At the HSE level, NWZr (P31m) shows a calculated Eg of 0.00 eV.

At the LDA level, CaCu4P2 (R-3m) shows a density of electronic states g(E) within roughly 0.2 eV on either side of the Fermi level of 0.207 states/eV per atom.

According to GGA-PBEsol, In4S2TeSe3 (P1) has a ΔEf of -0.45 eV atom⁻¹.

At the GGA-PBEsol level, Ag2CoCuN2Pb4 (I4/mmm) (remark: doubtful: two programs disagree under PBEsol) shows an atomic volume of 19.5 Å³ per atom.

At the HSE level, AlAs (P4_2/mnm) shows a softest optical mode frequency at q = 0 (negative if unstable) of 34.47 1/cm.

According to AM05, Al3As2N (I-4m2) (+0.75% [110] uniaxial strain) has an atomic volume of 17.7 Å³ per atom.

According to GGA-PBEsol, CeCuGe (P63/mmc) (+0.8% biaxial strain in the (0001) plane) has an ε⊥ (normal to the (0001) plane) of -1.369 %.

According to HSE, Ge2IrRu (Pmc2_1) has a density of electronic states g(E) within roughly 0.2 eV on either side of the Fermi level of 0.176 states/eV per atom.

At the HSE12 level, As3B2Ga (P3m1) shows a calculated Eg of 0.95 eV.

At the GGA-PBEsol level, B2BaSiTe6 (P1) (using the BaB2SiSe6 cell parameters) shows a calculated direct gap Eg,dir of 0.654 eV.

According to r2SCAN-L, 4H-Ag (P6_3/mmc) (+2% (0001) biaxial strain) has a density of electronic states g(E) within roughly 0.2 eV on either side of the Fermi level of 0.278 states/eV per atom, an average Fermi velocity of 13.68 10⁵ m/s and an average of the two in-plane principal stresses (tension taken as positive) of 2.938 GPa.

According to GGA-PBEsol, HgGa4P4S (R3m) has a c13 of 43.42 GPa, a c33 of 169.1 GPa, a c44 of 38.42 GPa, a ν (Hill average) of 0.268, a longitudinal sound velocity vl (polycrystalline) of 5.244 km/s and a S-wave velocity of the polycrystalline material of 2.954 km/s.

At the HISS level, AgIrS2 (R3m) (on the lattice of KIrS2) shows a calculated Eg of 1.72 eV.

At the r²SCAN level, PSbTi2 (P6_3/mmc) (using the Zr2SbP cell parameters) shows an average nearest-neighbor distance of 2.682 Å and a mean Ti-site bond distance (CN = 3) of 2.576 Å.

According to r2SCANh, In2AlGaSe6 (P1) (at 2 GPa) has a calculated Eg of 2.04 eV.

According to r²SCAN, Ag5Pt (P-62m) has an atomic volume of 16.9 Å³ per atom.

At the optPBE-vdW level, AgF5ORb2Zr (I4mm) (using the Rb2NaZrOF5 cell parameters) shows a calculated direct gap Eg,dir of 3.256 eV.

According to r²SCAN, NbSi6V2 (C222) has a ΔEf of -0.46 eV atom⁻¹.

At the HSE level, AgF6P (Fm-3m) shows a calculated direct gap Eg,dir of 5.276 eV.

According to r2SCAN+D3(BJ)-ATM+SOC, S3Se3Sn2V (R3) has an atomic volume of 23.3 Å³ per atom.

According to LDA, Si3Se4 (Pbam) (+1.6% uniaxial strain along [010]) (remark: doubtful: it relaxed to a cell whose proportions differ from the given one's by over 8%; without LO-TO splitting) has a highest phonon wavenumber at q = 0 (without LO–TO splitting) of 381 1/cm.

According to PET-OMat-S+D3(BJ) (machine-learned potential), Al3PSb2 (P3m1) (remark: without LO-TO splitting) has a highest phonon wavenumber at q = 0 (without LO–TO splitting) of 431 1/cm.

According to mBEEF, HfCoGe2 (P4/nmm) has an atomic volume of 15.1 Å³ per atom.

Experimentally, unstrained C2CsCu (P42/mmc) has a highest zone-centre phonon of 1945 cm⁻¹ (powder, Raman). According to HISS+SOC, C2CsCu (P4/mmm) (using the RbCuC2 cell parameters) (remark: without LO-TO splitting) has a highest phonon wavenumber at q = 0 (without LO–TO splitting) of 2099 1/cm.

According to HISS, Bi4Se2S (R-3m) (at 1.5 GPa) has a density of electronic states g(E) within roughly 0.2 eV on either side of the Fermi level of 0.058 states/eV per atom.

According to MS1, VRu3B (Pm-3m) has a ΔEf of -0.04 eV atom⁻¹.

At the r²SCAN level, CdCu2S2SiTe2 (Fmm2) (at 2 gigapascals) shows a softest optical mode frequency at q = 0 (negative if unstable) of 39.81 1/cm.

According to BLYP, Nb3O12Ta3Zr2 (P1) (remark: doubtful: it includes the strain energy of another functional's geometry) has a ΔEf of -2.76 eV atom⁻¹.

At the r²SCAN level, K2LiNaSSe (Pmm2) ((100) plane strained biaxially by +1%, remaining dimensions unchanged) shows a static εr of 10.8.

Experimentally, Mg3N2 (Ia-3) has a band gap of 2.8 eV. According to LDA, anti-La2O3-type Mg3N2 has a calculated Eg of 1.80 eV.

When PtS (P42/mmc) is measured, the band gap is 1.4 eV (powder, diffuse reflectance). At the revTPSS level, cooperite (PtS) shows a calculated direct gap Eg,dir of 0.548 eV.

According to HSE06+D3(BJ), Pt3SSe5 (P3m1) (remark: doubtful: it relaxed to a cell whose proportions differ from the given one's by over 8%) has an atomic volume of 18.7 Å³ per atom.